Computed values

PBE gives AlB2-type holmium diboride (-2% (0001) biaxial strain) a lattice constant a of 3.198 Å, a lattice constant c of 3.889 Å, a density of 8.994 g/cm³, a mean distance to the nearest neighbour of 2.125 Å, a shortest distance from B to its first shell of neighbours of 1.846 Å and a longest distance from B to its first shell of neighbours of 1.846 Å. In the lab, unstrained HoB2 (AlB2 type, P6/mmm) shows a = 3.281 Å. In the lab, unstrained HoB2 (hexagonal, P6/mmm) shows a density of 8.72 g/cm³ (theoretical density).
HSE06@PBE predicts that ordered In0.5Ga0.5P0.5As0.5 (Cm) (-2.25% (001) biaxial strain) has a theoretical band gap of 0.86 eV.
MACE-MPA-0 (machine-learned potential) predicts that TaVCN (Pmm2) (under uniaxial strain of -0.75% in the [100] direction) has an energy relative to the unstrained cell of 0.968 meV/atom and a uniaxial stress, positive in tension of -4.086 GPa.
PBEsol gives antiperovskite Y3InC (+2.4% (110) biaxial strain) a volume of 23.8 Å³ per atom.
PET-OMat-S (machine-learned potential) gives Mn2CoCuSb2 (R3m) an elastic constant C44 of 46.88 GPa.
r2SCAN predicts that B1 lithium chloride (P = 3 GPa) has a volume of 15.4 Å³ per atom. As measured, LiCl (Fm-3m) at ambient pressure has a volume of 17.00 Å³/atom (diffraction).
LDA predicts that ordered WS1.25Se0.75 (P3m1) ((0001)-plane biaxial strain: -3%, cell clamped out of plane) has a hole mass (harmonic mean over directions) of 1.035 m_e.
rSCAN gives fluorite-type germanium dioxide (remark: doubtful: it includes the strain energy of another functional's geometry) an energy relative to the rutile structure of 782.8 meV/atom.
PBE gives InGaSb2 (P3m1) (remark: doubtful) a shear modulus (Hill average) of 22.57 GPa, a Young's modulus (Hill average) of 56.90 GPa, an elastic constant C11 of 71.44 GPa, an elastic constant C12 of 26.34 GPa, an elastic constant C13 of 18.54 GPa and an elastic constant C33 of 87.19 GPa.
SevenNet-0 (machine-learned potential) gives ordered In0.5Ga0.5O (P3m1) a volume of 17.7 Å³ per atom.
PBEsol predicts that cubic lanthanum titanium trioxide (+1.2% (001) biaxial strain) has a volume of 12.1 Å³ per atom. In the lab, unstrained LaTiO3 (Pm-3m) shows a volume of 12.05 Å³/atom (diffraction).
r2SCAN predicts that YInP2 (P4/mmm) has a formation energy of -0.91 eV per atom.
PET-OMat-S (machine-learned potential) gives K2TaBiO6 (P4/mmm) a lowest optical phonon at the zone centre (negative if imaginary) of -181.7 cm⁻¹.
TPSS predicts that MnCoS2 (R-3m) (under uniaxial strain of +1% in the [0001] direction) has a density of states within about 0.2 eV of the Fermi level of 0.568 states/eV per atom, a mean Fermi velocity of 4.164 10⁵ m/s, a spin polarisation near the Fermi level of -5.84 % and a largest spin moment on one atom of 3.948 μB.
GLLB-SC predicts that PbSnSSe (Amm2) (at 2 GPa) has a theoretical smallest direct gap of 1.314 eV.
PBEsol predicts that YSc (P-6m2) ((0001)-plane biaxial strain: +2.4%, cell clamped out of plane) has a mean distance to the nearest neighbour of 3.354 Å, a shortest distance from Y to its first shell of neighbours of 3.354 Å and a longest distance from Y to its first shell of neighbours of 3.529 Å.
PET-OMat-S (machine-learned potential) predicts that IrNiGe (P6_3/mmc) has a volume of 13.7 Å³ per atom.
LAK predicts that 4H-zinc sulfide (input structure in space group P63mc) (remark: doubtful: it includes the strain energy of another functional's geometry) has a formation energy of -1.10 eV per atom. When ZnS (F-43m) is measured, the formation enthalpy is -1.0674 eV/atom (298 K, more stable of two crystalline forms).
PET-OMAD-S (machine-learned potential) predicts that ordered CdS0.125Se0.125Te0.75 (Pmm2) ((100)-plane biaxial strain: +1%, cell clamped out of plane) has an energy relative to the unstrained cell of 1.905 meV/atom and a mean in-plane stress, positive in tension of 0.931 GPa.
PBEsol predicts that rock-salt barium telluride (Fm-3m) has a mean electronic relative permittivity of 6.349, a long-wavelength refractive index (mean over directions) of 2.520 and a birefringence (extraordinary less ordinary index) of 0.000. When it is measured, the electronic permittivity is 5.66 (rock-salt) and the refractive index is 2.52 (at 535 nm).
PBEsol gives NbW2Mo2Si10 (Fmmm) (+0.8% (100) biaxial strain) a longest distance from Mo to its first shell of neighbours of 2.662 Å and a strain normal to the (100) plane of -0.267 %.
PBE gives ordered HgTe0.5S0.5 (P-4m2) a formation energy of -0.11 eV per atom.
GLLB-SC gives wolframite-type scandium tantalate (under uniaxial strain of -1.5% in the [001] direction) a theoretical band gap of 6.99 eV.
PBE predicts that CoPd (P4/mmm) (ferromagnetic) has a lattice constant a of 2.666 Å, a lattice constant c of 3.755 Å, a density of 10.29 g/cm³ and a mean distance to the nearest neighbour of 2.661 Å.